Simulation summary

Task: estimate the LDA result for ordered Ta0.5Nb0.5N in No. 156.
Answer: D(E) averaged from about 0.2 eV below to about 0.2 eV above E_F 0.251 states/eV per atom and average band velocity magnitude at E_F 3.325 10⁵ m/s

Task: estimate the LDA result for Ag1 In1 Se2 in No. 141.
Answer: D(E) averaged from about 0.2 eV below to about 0.2 eV above E_F 0.263 states/eV per atom

Q: What does PBEsol give for Cu6 Ge1 Zn1 in No. 187 ((0001) plane strained biaxially by -1.6%)?
A: The D(E) averaged from about 0.2 eV below to about 0.2 eV above E_F is 0.290 states/eV per atom, the energy relative to the unstrained structure is 6.055 meV per atom and the average in-plane normal stress (+ tensile, − compressive) is -5.111 GPa.

Task: estimate the LDA result for γ′-Fe3PdN.
Answer: D(E) averaged from about 0.2 eV below to about 0.2 eV above E_F 1.188 states/eV per atom, spin polarization P close to the Fermi level -34.20 % and maximum local spin moment 2.216 μ_B

Q: What does r2SCAN give for Cu1 O1 S1 Sr1 in No. 6 (-3% [100] uniaxial strain)?
A: The D(E) averaged from about 0.2 eV below to about 0.2 eV above E_F is 0.302 states/eV per atom.

Task: estimate the r2SCAN+rVV10 result for Al1 Mo6 Pt1 in No. 200 (+3% [110] uniaxial strain).
Answer: D(E) averaged from about 0.2 eV below to about 0.2 eV above E_F 0.520 states/eV per atom

Task: estimate the WC result for L12 TaIr3.
Answer: D(E) averaged from about 0.2 eV below to about 0.2 eV above E_F 0.378 states/eV per atom and average band velocity magnitude at E_F 5.895 10⁵ m/s

Q: What does PBE give for Ag1 Li1 O4 V2 in No. 10?
A: The D(E) averaged from about 0.2 eV below to about 0.2 eV above E_F is 0.572 states/eV per atom, the spin polarization P close to the Fermi level is 98.57 % and the maximum local spin moment is 1.787 μ_B.

Q: What does SCAN give for Pd1 Pt4 in No. 166 ((0001) plane strained biaxially by -0.8%)?
A: The D(E) averaged from about 0.2 eV below to about 0.2 eV above E_F is 1.681 states/eV per atom.

Task: estimate the PBE result for Cu1 K1 N2 V1 in No. 115 (-1% [110] uniaxial strain).
Answer: D(E) averaged from about 0.2 eV below to about 0.2 eV above E_F 0.344 states/eV per atom, spin polarization P close to the Fermi level 54.02 % and maximum local spin moment 0.885 μ_B

Task: estimate the PBEsol result for ZrTi2Si2Ge in Cmmm (at 10 GPa).
Answer: D(E) averaged from about 0.2 eV below to about 0.2 eV above E_F 0.498 states/eV per atom

Q: What does vdW-DF-C09 give for VIrSi in P-62m?
A: The D(E) averaged from about 0.2 eV below to about 0.2 eV above E_F is 0.899 states/eV per atom, the spin polarization P close to the Fermi level is 31.61 % and the maximum local spin moment is 1.154 μ_B.

Q: What does LDA give for Bi1 Na1 Nb1 O6 Sr1 in No. 216 (keeping the NaBaNbBiO6 lattice)?
A: The D(E) averaged from about 0.2 eV below to about 0.2 eV above E_F is 0.180 states/eV per atom.

Task: estimate the PBE result for Ge1 Si3 Ti2 V2 in No. 25 (-1.5% [001] uniaxial strain).
Answer: D(E) averaged from about 0.2 eV below to about 0.2 eV above E_F 0.636 states/eV per atom

Q: What does optB88-vdW give for Sr2Ga3Al5 in P2 (-3.6% uniaxial strain along [001])?
A: The D(E) averaged from about 0.2 eV below to about 0.2 eV above E_F is 0.220 states/eV per atom.

Q: What does PBE give for Ru3 Si2 Y1 in No. 191?
A: The D(E) averaged from about 0.2 eV below to about 0.2 eV above E_F is 0.916 states/eV per atom.

Q: What does LDA (VWN) give for cubic Laves phase Au2Na?
A: The D(E) averaged from about 0.2 eV below to about 0.2 eV above E_F is 0.244 states/eV per atom.

Task: estimate the LDA result for ZrTi3Si4 in Pm (+3.6% biaxial strain in the (001) plane, other dimensions held).
Answer: D(E) averaged from about 0.2 eV below to about 0.2 eV above E_F 0.338 states/eV per atom

Experiment gives Mn1 Pt1 (P4/mmm) an ordered moment of 4.3 μB (for Mn, neutron diffraction).
Q: What does LDA (VWN) give for Mn1 Pt1 in No. 166 (remark: not the ground state)?
A: The D(E) averaged from about 0.2 eV below to about 0.2 eV above E_F is 1.197 states/eV per atom, the average band velocity magnitude at E_F is 3.321 10⁵ m/s, the spin polarization P close to the Fermi level is 13.98 % and the maximum local spin moment is 3.417 μ_B.

Experiment gives Co (cubic close-packed (fcc), nanocrystalline, Fm-3m) an ordered moment of 1.8 μB (film, 21.6 nm, for Co, 300 K, SQUID magnetometry).
Task: estimate the PBE result for Co in Fm-3m.
Answer: D(E) averaged from about 0.2 eV below to about 0.2 eV above E_F 1.140 states/eV per atom, average band velocity magnitude at E_F 3.800 10⁵ m/s, spin polarization P close to the Fermi level -73.67 % and maximum local spin moment 1.697 μ_B

Q: What does PBEsol give for C4 Nb2 Ta1 Ti1 in No. 10 (uniaxial ε_[010] = +3.6%, ε_⊥ = 0)?
A: The D(E) averaged from about 0.2 eV below to about 0.2 eV above E_F is 0.356 states/eV per atom, the energy relative to the unstrained structure is 24.00 meV per atom and the uniaxial stress (+ tensile, − compressive) is 18.82 GPa.

Q: What does LDA give for TiMoN2 in P-3m1 (+1% biaxial strain in the (0001) plane) (remark: doubtful)?
A: The D(E) averaged from about 0.2 eV below to about 0.2 eV above E_F is 0.286 states/eV per atom.

Q: What does SCAN give for Mo1 Nb1 in No. 65 ((100) plane strained biaxially by +1.5%)?
A: The D(E) averaged from about 0.2 eV below to about 0.2 eV above E_F is 0.630 states/eV per atom, the average band velocity magnitude at E_F is 7.472 10⁵ m/s, the energy relative to the unstrained structure is 9.343 meV per atom and the average in-plane normal stress (+ tensile, − compressive) is 5.927 GPa.

Q: What does PBEsol give for Al1 Mn3 Zn2 in No. 123?
A: The D(E) averaged from about 0.2 eV below to about 0.2 eV above E_F is 0.735 states/eV per atom, the spin polarization P close to the Fermi level is -49.88 % and the maximum local spin moment is 3.023 μ_B.